Si₂N₂O, (110)-cut slab, ca. 14 Å thick, outermost nitrogen exchanged for phosphorus
functional: LDA
electron affinity: 4.11 eV

WP2 [C2/m]
functional: vdW-DF2
theoretical electronic band gap: 0.00 eV
observed: WP2 (Cmc21): band gap 0 eV (a metal, no gap)

W₂Se₃Te [#11], nanosheet, 2L
functional: HSE06
theoretical smallest valence-to-conduction band gap at the same k-point: 1.759 eV

AgIn [P-6m2], (11-20) surface, 6.5 Å film
functional: PBE
average nearest-neighbor distance ⟨dNN⟩: 2.835 Å
distance between the top and bottom atomic planes of the slab: 5.091 Å
shortest interatomic distance: 2.808 Å

Co₄Ir (001) surface [#12], thickness t = 10.7 Å
functional: PET-OMat-S (machine-learned potential)
γ_surf: 2.70 J m⁻²

MgSiO₃ [#12], Va_{Mg}⁰, 30-atom supercell, elemental reference states
functional: BLYP
remark: doubtful: it includes the strain energy of another functional's geometry
formation energy E_f: 7.65 eV

NiAs-type ZrTe (112̄0) surface [#194], thickness t = 7.5 Å
functional: PBE
average nearest-neighbor distance ⟨dNN⟩: 2.827 Å
distance between the top and bottom atomic planes of the slab: 6.184 Å
shortest interatomic distance: 2.751 Å

ZrTiBr3Cl3 [P31m], neutral Br vacancy, 24-atom cell
functional: LDA
density of states within about 0.4 eV of the Fermi energy: 0.495 states/eV per atom
spin polarization near the Fermi level: 54.08 %
total spin moment ms of the cell: 2.049 Bohr magnetons
maximum local spin moment: 0.701 Bohr magnetons

theta-Al₂O₃ (110) surface, thickness t = 8.6 Å
functional: PBE+D3(BJ)
electron affinity: 3.36 eV
observed: Al2O3 (phase not stated): electron affinity 1.92 eV

W2MoSi6 [C222], (001) surface, 6.6 Å film
functional: PBE
average nearest-neighbor distance ⟨dNN⟩: 2.536 Å
distance between the top and bottom atomic planes of the slab: 4.546 Å
shortest interatomic distance: 2.454 Å

ScAlIn2O6 [R3]
functional: PBEsol
a-axis length: 5.289 Å
c lattice constant: 14.00 Å

CrZr₄N₅ (010) surface [#71], thickness t = 9.0 Å
functional: PBEsol
γ_surf: 1.43 J m⁻²

NiCdCl₄ [#12], nanosheet, 1 monolayer
functional: LDA
maximum local spin moment: 1.386 Bohr magnetons

ZnGePAs [R3m], neutral Zn vacancy, 28-atom cell, from the pure elements
functional: revPBE+D3(BJ)
formation energy E_f: 2.38 eV

HfSiO₄ [#65]
functional: MACE-MPA-0 (machine-learned potential)
volume per atom: 10.2 A^3/atom
observed: HfSiO4 (I41/amd): volume 10.73 Å³/atom (diffraction)

SnGe₂O₆ [#5]
functional: LDA
remark: doubtful
directional harmonic mean hole mass ⟨1/mh*⟩⁻¹: 4.678 mₑ